{"compound": "Cu6AlGa", "space_group": "Pmm2", "method": "SevenNet-l3i5 (machine-learned potential)", "shear modulus (Hill average) [GPa]": 31.94, "Young's modulus (Hill average) [GPa]": 88.76}
{"compound": "Ga3P2As", "space_group": "I-4m2, No. 119", "method": "DFT-PBEsol", "volume [Å³ per atom]": 21}
{"compound": "BiPd", "space_group": "Cmc21", "method": "PET-OMAD-S (machine-learned potential)", "volume [Å³ per atom]": 21, "measured": "volume 20.90 Å³/atom (diffraction)"}
{"compound": "SnGeSSe", "space_group": "Pmn2_1, No. 31", "method": "DFT (LDA)", "hole mass (harmonic mean over directions) [m_e]": 0.317}
{"compound": "Hf2SSe3", "space_group": "Cm", "method": "DFT (LDA)", "remark": "doubtful", "electron effective mass [electron masses]": 0.43}
{"compound": "2H-WSe2", "system": "-1.6% biaxial strain in the (0001) plane", "method": "DFT (LDA)", "energy relative to the unstrained cell [meV/atom]": 8.360, "mean in-plane stress, positive in tension [GPa]": -4.220}
{"compound": "MnS2", "space_group": "Pa-3", "system": "spins alternating (001) planes", "method": "DFT (LDA)", "magnetic moment [μB per atom]": 0.0}
{"compound": "Al3As2Sb", "space_group": "I-4m2", "system": "on the lattice of Ga3As2Sb", "method": "DFT-PBEsol", "shear modulus (Hill average) [GPa]": 35.00, "Young's modulus (Hill average) [GPa]": 89.86, "elastic constant C11 [GPa]": 123.8, "elastic constant C12 [GPa]": 31.31, "elastic constant C13 [GPa]": 53.58}